First-principles data

At the revTPSS level, MgAuP (P6₃/mmc) shows a calculated electronic band gap of 0.0 eV.
According to HSE03, ordered YTa₀.₅Nb₀.₅Si (P4̄m2) has a calculated electronic band gap of 0.0 eV.
At the hybrid DFT (HSE06) level, ordered GeSb₂Se₀.₅Te₃.₅ (Pm) (under +3.38% shear between [010] and [001]) shows a calculated electronic band gap of 0.4 eV.
At the DFT (r2SCAN) level, In3B2PAs4 (Imm2) shows a calculated electronic band gap of 0.0 eV.
According to PBEsol+DMFT, RuNi₂Pt₂Pd (P4/mmm) (+2% (001) biaxial strain) has a calculated electronic band gap of 0.0 eV.
According to DFT (r2SCAN), CaP₂GeO₆ (R3̄) (in the CaB₂GeO₆ lattice) (remark: doubtful: the cells may be in different spin or electronic states, so their differences needn't come from the stated change) has a calculated electronic band gap of 3.8 eV.
According to GW (G0W0@r2SCAN), TiSiO4 (I41/a) (+4.5% uniaxial strain along [110]) has a calculated electronic band gap of 3.9 eV.
According to hybrid DFT (HSE06), CaAg₆Ge₂ (P4/mmm) (+2% biaxial strain in (001), no Poisson relaxation) has a calculated electronic band gap of 0.0 eV.
According to WC, CaCuSb (P6₃/mmc) has a calculated electronic band gap of 0.0 eV.
According to B1WC, copper aluminium disulphide (Pmn2₁) has a calculated electronic band gap of 1.4 eV. When CuAlS2 (I-42d) is measured, the band gap is 3.49 eV (300 K, optical).
According to rev-vdW-DF2, Ba₂AsVN₄ (P4mm) (in the Ba₂SbVN₄ lattice) has a calculated electronic band gap of 0.0 eV.
At the B3PW91 level, ordered Ga₀.₂₅Al₀.₇₅P₀.₇₅As₀.₂₅ (Pm) shows a calculated electronic band gap of 2.4 eV.
At the DFT (r2SCAN) level, Sn2ZnSSe2 (Cmc21) shows a calculated electronic band gap of 1.5 eV.
According to BEEF-vdW, Be₄FeGe (F4̄3m) (in the Be₄FeSi lattice) has a calculated electronic band gap of 0.0 eV.
At the HSEsol+SOC level, 4BS (Pb₅SO₈) (-1% (001) biaxial strain) shows a calculated electronic band gap of 3.1 eV.
According to HSE06+D3(BJ), C₁₄H₁₆N₂S₆ (P1̄) (at p = 4 GPa) has a calculated electronic band gap of 1.5 eV.